DFT results

In the lab, unstrained CdTe (F-43m) shows a volume of 34.01 Å³/atom (diffraction).
Task: estimate the optB88-vdW result for hexagonal CdTe (uniaxially strained by -1% along [0001]).
Answer: V/N 36.4 Å³ per atom

Q: What does HSE06+BSE give for Na2SrPbI6 (space group R3)?
A: The lowest direct exciton binding energy is 0.702 eV, the energy of the first bright exciton is 3.544 eV and the n_BSE(589 nm) is 2.350.

Q: What does MACE-MPA-0 (machine-learned potential) give for Hf3CP2 (space group Immm)?
A: The shear modulus (VRH average) is 82.31 GPa, the isotropic Young's modulus in the Voigt–Reuss–Hill (VRH) scheme is 206.0 GPa, the Poisson's ratio (Voigt–Reuss–Hill average) is 0.251, the longitudinal wave speed cL in a polycrystal is 4.832 km/s, the polycrystalline transverse sound velocity is 2.786 km/s and the Debye temperature derived from elastic moduli is 366.2 K.

Task: estimate the r2SCAN result for thortveitite-type Sc2Ge2O7 (space group C2/m) (under biaxial strain of -0.75% in the (100) plane) (remark: without LO-TO splitting).
Answer: maximum zone-center phonon frequency (no LO-TO splitting) 1035 cm^-1

Q: What does PET-OMAD-S (machine-learned potential) give for Zr2Nb2CN3 (space group P4mm)?
A: The formation energy is -1.43 eV per atom.

Q: What does PBEsol give for Ta2Ge (space group I4/mmm)?
A: The V/N is 16.7 Å³ per atom.

Task: estimate the HSE06 result for BeO2 (space group Pa-3).
Answer: calculated Eg (direct) 7.148 eV, shear modulus (VRH average) 169.4 GPa, isotropic Young's modulus in the Voigt–Reuss–Hill (VRH) scheme 404.8 GPa, elastic stiffness constant C11 355.3 GPa, elastic stiffness constant C12 153.7 GPa and elastic stiffness constant C44 240.0 GPa

Q: What does LDA give for CdAl4P4Te (space group R3m) (uniaxially strained by -2% along [11-20])?
A: The calculated energy gap is 0.00 eV.

Task: estimate the r2SCAN+D3(BJ) result for chalcopyrite CuAlS2 (uniaxially strained by +3% along [001], zero transverse strain).
Answer: E_strained − E_unstrained 6.302 meV atom⁻¹ and σ (uniaxial, tension positive) 3.676 GPa

Task: estimate the SevenNet-l3i5 (machine-learned potential) result for CsYS2 (space group P63/mmc) (remark: without LO-TO splitting).
Answer: maximum zone-center phonon frequency (no LO-TO splitting) 275 cm^-1

Q: What does PBEsol give for Ba2Ag2SeTeF2 (space group P4mm) (remark: without LO-TO splitting)?
A: The maximum zone-center phonon frequency (no LO-TO splitting) is 251 cm^-1.

Task: estimate the PBEsol result for ordered Cs0.5Rb0.5CdP (space group P4mm).
Answer: directional harmonic mean hole mass ⟨1/mh*⟩⁻¹ 0.454 m_e, shear modulus (VRH average) 15.69 GPa, isotropic Young's modulus in the Voigt–Reuss–Hill (VRH) scheme 38.69 GPa, elastic stiffness constant C11 65.69 GPa and elastic stiffness constant C12 12.40 GPa